Calculated properties

Calculations on 2H-NbTe2 with LDA yield an average DOS within approximately ±0.2 eV of the Fermi level of 1.007 states/eV per atom.
Calculations on MnAu8Cu2 in C2/m (+1.5% biaxial strain in the (100) plane, other dimensions held) with PET-OMat-S (machine-learned potential) yield a strain energy per atom of 6.115 meV per atom and a mean biaxial stress (tension positive) of 3.780 GPa.
Calculations on Mg2Ni2Si3 in C2/m with PBEsol yield a ΔHf of -0.42 eV per atom.
With r2SCAN+SOC, we obtain for Ir2Sn in Pnma a cell volume per atom of 16.1 Å^3/atom.
With HSE06, we obtain for LiLa2FeO6 in R-3 (+1.5% uniaxial strain along [0001], other dimensions held) (remark: not the ground state) a me* of 1.59 m0.
Calculations on bcc Nb (+0.8% biaxial strain in the (110) plane) with optB88-vdW yield a cell volume per atom of 18.3 Å^3/atom. Experiment gives unstrained Nb (Im-3m) a volume of 18.56 Å³/atom (diffraction).
With SevenNet-0 (machine-learned potential), we obtain for RuAl2B2 in P4/mbm a Voigt–Reuss–Hill shear modulus of 90.08 GPa, an E_VRH of 237.8 GPa, an elastic stiffness c11 of 373.6 GPa, an elastic stiffness c12 of 199.6 GPa, an elastic stiffness c13 of 139.9 GPa and an elastic stiffness c33 of 301.8 GPa.
With AK13, we obtain for Hf2FePtSb2 in I-42d (-2.4% biaxial strain in the (001) plane) a calculated min. direct gap of 1.638 eV.